{"formula": "ordered W0.5Mo0.5NBr", "sg": "P-6m2", "xc": "PBE+D3(BJ)", "lattice constant a [Å]": 3.033, "lattice constant c [Å]": 10.91, "density [g/cm³]": 8.934, "mean distance to the nearest neighbour [Å]": 2.356, "shortest distance from N to its first shell of neighbours [Å]": 2.082, "longest distance from N to its first shell of neighbours [Å]": 2.252}
{"formula": "InSc2YN4", "sg": "R-3m", "xc": "PET-MAD-S 1.6+D3(BJ) (machine-learned potential)", "formation energy [eV/atom]": -1.64}
{"formula": "ZnPbSSe", "sg": "R3m", "xc": "PET-MAD-S 1.6 (machine-learned potential)", "volume [Å³/atom]": 25.7}
{"formula": "ordered Hf0.25Ti0.75N", "sg": "C2/m", "case": "+3% (001) biaxial strain", "xc": "DFT-PBE", "calculated band gap [eV]": 0.00}
{"formula": "marcasite FeTe2", "sg": "Pnnm", "experiment": "density 8.07 g/cm³ (marcasite, from X-ray cell), a = 5.26 Å (ε, oP6, on the paper's own axes)", "xc": "DFT-PBEsol", "density [g/cm³]": 8.451, "mean distance to the nearest neighbour [Å]": 2.515, "lattice constant a [Å]": 5.174, "lattice constant b [Å]": 6.162, "lattice constant c [Å]": 3.834, "mean distance from the Te site to its 4 nearest neighbours [Å]": 2.623}
{"formula": "ordered Sn0.5Si0.5O2", "sg": "Pmn21", "case": "-0.75% (100) biaxial strain", "xc": "DFT-PBEsol", "longest distance from Sn to its first shell of neighbours [Å]": 2.066, "strain normal to the (100) plane [%]": 0.530}
{"formula": "In3AlAs3Bi", "sg": "Amm2", "xc": "PW91", "remark": "without LO-TO splitting", "highest zone-center phonon frequency [cm-1]": 286}
{"formula": "GaAl2N3", "sg": "Immm", "case": "+1.6% uniaxial strain along [100]", "experiment": "GaAl2N3 (alloy, P63mc): band gap 4.87 eV (film, optical transmittance and reflectance)", "xc": "GW (G₀W₀@PBE)", "calculated smallest direct gap [eV]": 4.121}
{"formula": "Sn2LaNaO6", "sg": "I-42m", "xc": "rev-vdW-DF2", "calculated smallest direct gap [eV]": 1.691}
{"formula": "ordered In0.5Ga0.5N", "sg": "P3m1", "case": "pressurized to 6 GPa", "xc": "DFT-PBE", "lattice constant a [Å]": 3.350, "lattice constant c [Å]": 5.500, "density [g/cm³]": 6.603, "mean distance to the nearest neighbour [Å]": 1.992, "mean distance from the Ga site to its 4 nearest neighbours [Å]": 1.996}
{"formula": "Ni3Pd2", "sg": "C2/m", "case": "↑↓↑↓ spin stacking of (010) planes", "xc": "DFT-PBE", "volume [Å³/atom]": 12.7}
{"formula": "Ni3Pt2Co", "sg": "Cm", "case": "ε_biax = +2.4% in the (100) plane, all other strains zero", "xc": "MACE-MPA-0 (machine-learned potential)", "energy relative to the unstrained cell [meV/atom]": 20.22, "mean in-plane stress, positive in tension [GPa]": 9.866}